## MoRuAl intermetallic in P-6m2, hexagonal
HSE results
ΔEf: -0.2 eV/atom

## HfPtVS6 (hafnium platinum vanadium sulfide) in P312, trigonal
PBEsol+SOC results
net magnetization: 0.1 μB per atom

## CsYbSe2 (cesium ytterbium selenide) in P63/mmc, hexagonal
HSE results
cell length a: 4.172 Å
c lattice constant: 16.60 Å
ρ_calc: 6.156 g/cm³
mean nearest-neighbour distance: 3.027 Å
lab value: a = 4.148 Å (single crystal, 298 K, single-crystal X-ray diffraction)

## Na2LiNiH6 (sodium lithium nickel hydride) in Fm-3m, cubic
GGA-PBEsol results
cell volume per atom: 9 Å^3/atom

## CrNi6Sn intermetallic in P4/mmm, tetragonal
PBEsol+DMFT results
largest persistent d-electron local moment in the paramagnet: 2.178 μB
highest instantaneous on-site magnetic moment of the d electrons: 2.855 μB

## beta-gallium(II) telluride, at 8 GPa
rev-vdW-DF2 results
calculated Eg: 0.0 eV
lab value: GaTe (P63/mmc): smallest direct gap = 1.45 eV (film, optical transmission)

## L12 titanium trialuminide in Pm-3m, cubic
GW (G0W0@PBE) results
DOS within ~0.2 eV of EF: 0.620 states/eV per atom
Fermi-surface average of vF: 5.253 10⁵ m/s

## Au4Cu3Zn intermetallic in I4/mmm, tetragonal
MACE-MPA-0 (machine-learned potential) results
cell volume per atom: 15 Å^3/atom

## ZnCoAl4O8 (zinc cobalt aluminum oxide) in F-43m, cubic
PET-OMat-S (machine-learned potential) results
polycrystalline longitudinal sound velocity: 8.512 km/s
polycrystalline transverse sound velocity: 4.678 km/s
elastic Debye temperature θD: 726.3 K

## NiPdSn2O8 (nickel palladium tin oxide) in Imm2, orthorhombic
r²SCAN results
cell length a: 6.486 Å
b-axis length: 6.500 Å
c lattice constant: 6.232 Å
ρ_calc: 6.707 g/cm³
mean nearest-neighbour distance: 1.936 Å

## HfZrGa2 intermetallic in C2, monoclinic, -3% biaxial strain in the (100) plane
GGA-PBEsol results
calculated Eg: 0.0 eV

## Mg2Sc2Ti in I4/mmm, +1.5% shear strain between [001] and [110]
MVS results
DOS within ~0.2 eV of EF: 0.599 states/eV per atom

## TiCr2RuC2 in P63/mmc
HSEsol results
remark: doubtful: the cells may be in different spin or electronic states, so their differences needn't come from the stated change
DOS within ~0.4 eV of EF: 0.578 states/eV per atom

## Zr3RhFe2Al3 intermetallic in P-62m, hexagonal
r²SCAN results
bulk modulus K: 153 GPa

## Ti8NiCu3 intermetallic in P4/mmm, tetragonal
GGA-PBEsol results
DOS within ~0.4 eV of EF: 0.757 states/eV per atom

## WTi2IrO8 (tungsten titanium iridium oxide) in Cmm2, orthorhombic
r²SCAN results
cell length a: 6.622 Å
b-axis length: 6.663 Å
c lattice constant: 5.889 Å
ρ_calc: 7.666 g/cm³
mean nearest-neighbour distance: 1.943 Å
shortest Ti–X distance (X in the first shell): 1.886 Å